Simulation summary

PET-OMAD-S (machine-learned potential) predicts that MgCd₆S₃Se₄ (space group R3m) has a volume of 21 Å³/atom.

r2SCAN meta-GGA gives LiTaO3 (space group Pnma) (at 12 GPa) a volume of 8 Å³/atom. As measured, LiTaO3 (R3c) at ambient pressure has a volume of 10.56 Å³/atom (diffraction).